Task: estimate the r²SCAN result for Mg2SnS4 (space group Pnma, orthorhombic).
Answer: volume 21.9 Å^3/atom

Q: What does r²SCAN give for CaF2 (space group Pnma)?
A: The volume is 12.3 Å^3/atom.
In experiments on CaF2 (Fm-3m), the volume is 13.59 Å³/atom (diffraction).

Q: What does r2SCAN+rVV10 give for Tl3Ge2Br7 (space group I4/mmm)?
A: The volume is 32.7 Å^3/atom.

Task: estimate the r2SCAN+U result for NiMoF6 (space group R-3, rhombohedral).
Answer: volume 12.9 Å^3/atom

Q: What does r²SCAN give for LaYO3 (space group C2, monoclinic)?
A: The volume is 16.6 Å^3/atom.

Q: What does r2SCAN+U give for U(PO4)Cl (space group Cmcm, orthorhombic)?
A: The volume is 15.6 Å^3/atom.

Task: estimate the r²SCAN result for CaMo2O7 (space group P2_1, monoclinic).
Answer: volume 18.5 Å^3/atom

Q: What does r²SCAN give for Cd2OSe (space group I-42d)?
A: The volume is 21.6 Å^3/atom.